Computed values

[rev-vdW-DF2] demicheleite-(I) (bismuth sulfide iodide): calculated maximum gap around the Fermi energy = 1.640 eV, calculated energy separation between the highest filled and lowest empty states = 1.640 eV [measured: band gap 1.63 eV (band-edge photoluminescence peak at room temperature)]
[LDA] trigonal ThHf2O6 (space group P-31m, no. 162): calculated maximum gap around the Fermi energy = 4.511 eV, calculated energy separation between the highest filled and lowest empty states = 4.511 eV
[PBEsol] cubic barium zinc tungstate (Ba2ZnWO6) (space group Fm-3m, no. 225): calculated maximum gap around the Fermi energy = 2.951 eV, calculated energy separation between the highest filled and lowest empty states = 2.951 eV
[r²SCAN] trigonal ordered WS0.25Se1.75 (space group P3m1, no. 156), neutral Se vacancy defect (Vac_Se) (site 2 of 7), 36 atoms per supercell: calculated maximum gap around the Fermi energy = 0.891 eV, calculated energy separation between the highest filled and lowest empty states = 0.891 eV
[PBE+D3(BJ)] orthorhombic antimony selenide iodide (SbSeI) (space group Pnma, no. 62), neutral F interstitial (F_i), 24 atoms per supercell: calculated maximum gap around the Fermi energy = 0.737 eV, calculated energy separation between the highest filled and lowest empty states = 0.000 eV [measured: undoped SbSeI (Pnma): band gap 1.7 eV]
[vdW-DF-cx+U] orthorhombic ordered Ge0.5Sn0.5O2 (space group Cmmm, no. 65), vanadium replacing Ge, 1/4 substitution: calculated maximum gap around the Fermi energy = 1.733 eV, calculated energy separation between the highest filled and lowest empty states = 1.733 eV
[LAK] ScGaO3 (space group C2/m), N substituting for O (next to 1 Ga and 2 Sc), 16.7% N: calculated maximum gap around the Fermi energy = 1.726 eV, calculated energy separation between the highest filled and lowest empty states = 1.137 eV
[PBE] tetragonal ordered Hf0.5Zr0.5O2 (space group I4_1/a, no. 88), neutral Zr vacancy defect (Vac_Zr), 24 atoms per supercell: calculated maximum gap around the Fermi energy = 3.684 eV, calculated energy separation between the highest filled and lowest empty states = 0.000 eV
[HSE06@PBE] trigonal ordered Ge0.625Si0.375 (space group P3m1, no. 156): calculated maximum gap around the Fermi energy = 0.930 eV, calculated energy separation between the highest filled and lowest empty states = 0.930 eV
[LDA] triclinic SbTiNbO6 (space group P-1, no. 2), N replacing O (N_O) (site 4 of 6), N doping level: 8.33% (remark: doubtful): calculated maximum gap around the Fermi energy = 1.461 eV
[r²SCAN] calcite-type gallium orthoborate (space group R-3c, no. 167), Si replacing B (Si_B), 1/8 substitution: calculated maximum gap around the Fermi energy = 4.107 eV, calculated energy separation between the highest filled and lowest empty states = 0.000 eV
[HSEsol] trigonal Cs5AgSe3 (space group P31m, no. 157), neutral Ag antisite on the Cs site (Ag_Cs) (3-fold site), 27 atoms per supercell: calculated maximum gap around the Fermi energy = 1.654 eV, calculated energy separation between the highest filled and lowest empty states = 1.654 eV
[HSE06@PBE] trigonal In2GaAl3N6 (space group P3m1, no. 156): calculated maximum gap around the Fermi energy = 2.233 eV, calculated energy separation between the highest filled and lowest empty states = 2.233 eV
[HSE06@PBE] B1 cadmium(II) sulfide: calculated maximum gap around the Fermi energy = 1.115 eV, calculated energy separation between the highest filled and lowest empty states = 1.115 eV [measured: CdS (phase not stated): band gap 2.4 eV (direct, bulk)]
[HSE06@PBE] kyanite (Al2SiO5), neutral O vacancy defect (Vac_O) (site 3 of 10), 32 atoms per supercell: calculated maximum gap around the Fermi energy = 5.340 eV, calculated energy separation between the highest filled and lowest empty states = 5.340 eV [measured: undoped Al2SiO5 (kyanite, P-1): band gap 9.4 eV (300 K, normal-incidence specular reflectance)]
[HSE06] Bi2Sb4Se3Te6, Sn replacing Sb (Sn_Sb) (site 1 of 2) in a sheet, Sn doping level: 12.5% (remark: doubtful: the k-mesh, or the interpolation on it, may be too coarse): calculated maximum gap around the Fermi energy = 0.658 eV, total magnetization of the cell = 0.000 Bohr magnetons, maximum local spin moment = 0.000 Bohr magnetons
[LAK] Sn3Ge3N8 (space group R3): calculated maximum gap around the Fermi energy = 1.429 eV, calculated energy separation between the highest filled and lowest empty states = 1.429 eV
[PBE] hexagonal ordered W0.5Mo0.5Te2 (space group P-6m2, no. 187), neutral W antisite on the Mo site (W_Mo), 24 atoms per supercell: calculated maximum gap around the Fermi energy = 0.749 eV, calculated energy separation between the highest filled and lowest empty states = 0.749 eV
[RPBE] tetragonal zinc indium selenide (ZnIn2Se4) (space group I-4, no. 82), -1% biaxial strain in the (001) plane: calculated maximum gap around the Fermi energy = 1.090 eV, calculated energy separation between the highest filled and lowest empty states = 1.090 eV [measured: unstrained ZnIn2Se4 (I-4): band gap 1.82 eV]
[HSE06] trigonal ordered In0.5Al0.5N (space group P3m1, no. 156), neutral Al antisite on the In site (Al_In), 36 atoms per supercell: calculated maximum gap around the Fermi energy = 2.268 eV, calculated energy separation between the highest filled and lowest empty states = 2.268 eV [measured: In0.5Al0.5N (alloy, wurtzite, P63mc): optical gap 2.56 eV (film, sputtered on sapphire, degenerate n-type 10^20-10^21 cm-3, Burstein-Moss shifted)]
[r²SCAN] 4H-zinc(II) sulfide (space group P6_3mc, no. 186): calculated maximum gap around the Fermi energy = 2.604 eV, calculated energy separation between the highest filled and lowest empty states = 2.604 eV [measured: band gap 3.85 eV (4H)]
[PBE] gallium(III) nitride (GaN), neutral Cu interstitial (Cu_i), 36 atoms per supercell: calculated maximum gap around the Fermi energy = 1.485 eV, calculated energy separation between the highest filled and lowest empty states = 0.000 eV [measured: undoped GaN (P63mc): band gap 3.39 eV (300 K)]
[PBEsol] orthorhombic ordered AlP0.5As0.5 (space group Pmn2_1, no. 31), neutral As antisite on the P site (As_P), 32 atoms per supercell: calculated maximum gap around the Fermi energy = 1.221 eV, calculated energy separation between the highest filled and lowest empty states = 1.221 eV
[HSE06@PBE] vacancy-ordered double perovskite Rb₂PdCl₆ (space group Fm3̄m), K-for-Rb substitution, sublattice concentration 1/8: calculated maximum gap around the Fermi energy = 2.454 eV, calculated energy separation between the highest filled and lowest empty states = 2.454 eV